Calculated properties

| compound | space group | system | method | remark | result | observed |
|---|---|---|---|---|---|---|
| Sn2Si5 | C2/m, monoclinic | - | LDA | doubtful: the gap is so narrow that the bands may be crossed or inverted | calculated direct band gap 0.127 eV | - |
| alpha-boron | R-3m, rhombohedral | - | HSE06 | - | calculated direct band gap 2.512 eV | B (amorphous): smallest direct gap = 2.08 eV (298 K, onset of direct absorption, tentative assignment, 0.37 um film, optical absorption) |
| CaMgGe | Pnma | - | r²SCAN+rVV10 | - | calculated direct band gap 0.239 eV | - |
| SnGe3S2Se2 (11-20) surface | R3m, rhombohedral | 3.9 Å thick | HSE06 | - | calculated direct band gap 1.724 eV | - |
| RbTlS (11-20) surface | P3m1, trigonal | 6.4 Å thick | HISS | - | calculated direct band gap 2.383 eV | - |
| CsPSSe2 | Immm, orthorhombic | - | HISS | - | calculated direct band gap 2.820 eV | - |
| Cu2ZnSiS3Se (010) surface | Cm, monoclinic | 11.1 Å thick | HSE06 | - | calculated direct band gap 2.720 eV | - |
| AgPS | Pnma, orthorhombic | - | optB88-vdW | doubtful: the gap is so narrow that the bands may be crossed or inverted | calculated direct band gap 0.192 eV | - |
| GeGaSbSe | P3m1 | sheet, 2 layers | HSE06+D3 | - | calculated direct band gap 1.132 eV; directional harmonic mean hole mass ⟨1/mh*⟩⁻¹ 0.147 m_e | - |
| Bi3SbS6 | - | (110) thin film, around 8 Å in thickness, indices relative to the ordered structure's axes | HSEsol | - | calculated direct band gap 1.228 eV | - |
| strontium orthostannate (110) surface | Cmce, orthorhombic | 7.8 Å thick | r²SCAN+D3(BJ) | - | calculated direct band gap 3.085 eV | bulk Sr2SnO4 (Cmce): optical gap = 4.6 eV (roughly, at an unstated temperature, by optical absorption) |
| K2CuCoH6 (11-20) surface | P-3m1, trigonal | 8.3 Å thick | LDA | - | calculated direct band gap 0.697 eV | - |
| Rb2PBr5 | - | (100) thin film, about 12 Å thick, orientation given in the ordered crystal's axes, with chlorine in place of the outermost bromine | HSE12s | - | calculated direct band gap 3.125 eV | - |
| CsRbY2Se4 (11-20) surface | P-6m2, hexagonal | 10.4 Å thick | HSE06 | - | calculated direct band gap 2.705 eV | - |
| ScAg2InO4 (10-10) surface | P-3m1, trigonal | 8.4 Å thick | HSE12s | - | calculated direct band gap 2.940 eV | - |
| KNCO (11-20) surface | R3m, rhombohedral | 10.4 Å thick | HSE06 | - | calculated direct band gap 5.518 eV | - |
| Mg2CdSe3 | Cc, monoclinic | - | HSE06 | - | calculated direct band gap 2.824 eV | - |
| Rb2NaLaF6 | I4/m, tetragonal | - | OFR2 | - | calculated direct band gap 6.642 eV | - |
| MoSeTe | P63mc, hexagonal | - | evGW0@r²SCAN | - | calculated direct band gap 1.670 eV | - |
| nickel dioxide | P63mc, hexagonal | 2D slab, 4 ML | HSEsol | - | calculated direct band gap 2.821 eV | - |
| Li2ZnSiS4 (100) surface | I-4, tetragonal | 13.8 Å thick | r2SCAN | - | calculated direct band gap 3.559 eV | - |
| Sr2SbBr | I41/amd, tetragonal | - | HSE12 | - | calculated direct band gap 1.880 eV; directional harmonic mean hole mass ⟨1/mh*⟩⁻¹ 0.477 m_e | - |
| ordered Cs0.2Rb0.8I (001) surface | Immm, orthorhombic | 13.0 Å thick | HISS+SOC | - | calculated direct band gap 4.412 eV | - |
| Zr2N2O | I4/mmm, tetragonal | - | HISS | - | calculated direct band gap 3.720 eV | - |